formula, symmetry, case, theory, remark, result, lab value
ThP2O7, "P2_12_12_1, orthorhombic", -, r²SCAN, -, magnetic moment 0.00 μB/atom, -
(110) HfCs2I4Br2 surface, "Imm2, orthorhombic", -, r2SCAN+rVV10, about 0.4 eV more on a face of like energy, semilocal electron affinity 3.20 eV; semilocal ionisation energy 5.67 eV, -
Ni4Ho5Li4Ge6, "P4/mbm, tetragonal", face: (0 0 1), "r2SCAN, with faces that a learned potential relaxed and DFT didn't", -, "formation energy of a 5 nm particle, from slabs that a learned potential relaxed and DFT didn't -0.419 eV per atom", -
LaCu16Ga8Al7Te32, P-4, -, HSEsol, -, calculated band gap 1.64 eV, -
Hf2ScRbTe6, "P-31m, trigonal", -, r2SCAN+rVV10, -, formation energy -1.17 eV/atom, -
Sc5Te4Se4, "P1, triclinic", -, r2SCAN+rVV10, -, bulk modulus 45 GPa, -
CaAu5, P6/mmm, -, r²SCAN, -, magnetic moment 0.00 μB/atom, -
Mg6GeSe8, "Fm-3m, cubic", -, r²SCAN, -, density 4.36 g/cm³; energy above competing phases 58 meV/atom; cohesive energy 3.48 eV/atom, -
(001) Al4Au2Ni3 surface, "I4/mmm, tetragonal", slab: large, r²SCAN, -, adsorption energy of F by r2SCAN 0.62 eV, -
Zn2Ti3Se2S6, P4332, -, r2SCAN+rVV10, -, magnetic moment 0.00 μB/atom, -
NbBiBa2O6, "Cmc2_1, orthorhombic", -, r²SCAN, -, density 5.67 g/cm³; cohesive energy 5.64 eV/atom, -
Ti8RhGa7O28, "P1, triclinic", -, HSE06, -, calculated band gap with spin-orbit coupling 2.86 eV; energy above competing phases 113 meV/atom, -
Na2Th8(CN2)5N8, R-3m, -, G₀W₀@r2SCAN, -, calculated band gap by G0W0 3.06 eV, -
AlGaBeLi2S5, "C2, monoclinic", -, r2SCAN+rVV10, -, volume 18.4 Å³/atom, -
AlGa3N4, "P2_1/m, monoclinic", -, HSEsol, -, calculated least direct gap 3.17 eV; density 5.20 g/cm³; energy above competing phases 143 meV/atom, "AlGa3N4 (alloy, P63mc): band gap = 3.95 eV (film, 106 nm, 300 K, spectroscopic ellipsometry)"
YFe4Ge2, P42/mnm, -, r²SCAN, -, magnetic moment 1.41 μB/atom, -
Al3RbCs2Si3, "P6_3/mcm, hexagonal", -, r²SCAN, -, density 2.97 g/cm³; energy above competing phases 49 meV/atom; cohesive energy 3.05 eV/atom, -
(10-1) VO2F surface, "P2/c, monoclinic", -, r2SCAN+rVV10, -, ionization potential 8.84 eV, -
DyKTe2, "R-3m, rhombohedral", -, r2SCAN+rVV10, 4f moments left out, magnetic moment 0.00 μB/atom, -
GaZn3NaS5, "P2_13, cubic", -, HSE06, -, calculated band gap 3.33 eV, -
Ti3MnO6, "P1, triclinic", neutral oxygen vacancy, r2SCAN+U, -, change of the net moment by a vacancy 0.00 μB, -
Mo2NaO5, "P-1, triclinic", -, r²SCAN, -, bulk modulus 119 GPa, -
Hf2CaSrO6, "P2_1/m, monoclinic", -, r2SCAN+rVV10, -, bulk modulus 172 GPa, -
CeCdF6, R-3, -, HSE06, -, calculated least direct gap 4.78 eV, -
(010) Ir3Os5W5Ti3Li3Si8 surface, "Amm2, orthorhombic", -, r²SCAN, -, surface energy 2.35 J/m2, -
Sc24CsAs20Te8, "P3m1, trigonal", -, r²SCAN, -, volume 25.5 Å³/atom, -
AlBeMgCuS4, "Pc, monoclinic", -, r²SCAN, -, density 2.86 g/cm³; energy above competing phases 27 meV/atom; cohesive energy 4.28 eV/atom, -
(100) TiMg6O8 surface, "P4_332, cubic", -, r²SCAN, -, ionization potential 5.61 eV, -
Zr3As3Te, "I-43m, cubic", -, r²SCAN, -, volume 23.3 Å³/atom, -
GaPt, "Pnma, orthorhombic", -, r²SCAN, -, bulk modulus 110 GPa, -
GdNaRb2H6, "Fm-3m, cubic", -, HSE06, -, calculated band gap 3.54 eV, -
MnP-type PdSi, Pnma, -, r²SCAN, -, mean energy of a set of vacancies 0.86 eV, -